Calculated properties

formula  symmetry  theory  volume [Å³/atom]  observed
monoclinic B$_2$O$_3$  No. 5  r2SCAN+rVV10  16.0  B2O3 (P3121): volume = 9.05 Å³/atom (diffraction)
hexagonal Ti$_3$MgLi$_2$Sb$_2$Te$_3$  No. 186  r2SCAN  23.3  -
CsCl-type LuPd  Pm-3m  r2SCAN  19.9  volume = 20.04 Å³/atom (diffraction)
hexagonal CuKTe  No. 194  optB86b-vdW  28.2  volume = 28.57 Å³/atom (diffraction)
rhombohedral ZnW$_3$Hf$_2$  No. 166  r2SCAN  17.6  -
tetragonal Be$_{13}$C$_5$N$_2$  No. 123  r2SCAN  7.2  -
ZnBe2Si3N6  C2  r2SCAN  9.0  -
triclinic MoCuO$_3$  No. 2  r2SCAN  11.5  -
Hf6AlP2  Fddd  r2SCAN+rVV10  18.3  -
Au2Si3Bi  P-1  r2SCAN  21.5  -
cubic Mn$_8$V$_7$Ge  No. 221  r2SCAN  13.4  -
hexagonal VNb$_3$Sc$_2$N$_6$  No. 193  PBEsol  10.3  -
SnSe3  P-3m1  r2SCAN+rVV10  25.8  -
Y₂MnCo₈Cu  P6̄m2  r2SCAN  14.1  -
trigonal RhCrV$_4$  No. 156  r2SCAN  13.0  -
triclinic SbBr$_2$Cl$_9$  No. 2  r2SCAN+rVV10  28.5  -
tetragonal Nb$_5$N$_4$  No. 139  r2SCAN  12.2  -
tetragonal VIrO$_4$  No. 109  r2SCAN  10.3  -
hexagonal Al$_2$Fe$_3$Ge  No. 194  r2SCAN  13.1  -
MnGeO2(BO3)  P-1  r2SCAN+U  9.2  -
triclinic SnGe$_5$Si  No. 2  r2SCAN  23.9  -
TiSn3Sb5  Pma2  r2SCAN+rVV10  26.7  -
tetragonal CdScCeH$_7$  No. 129  r2SCAN+rVV10  9.3  -
monoclinic Li$_3$Te$_2$  No. 5  r2SCAN  24.5  -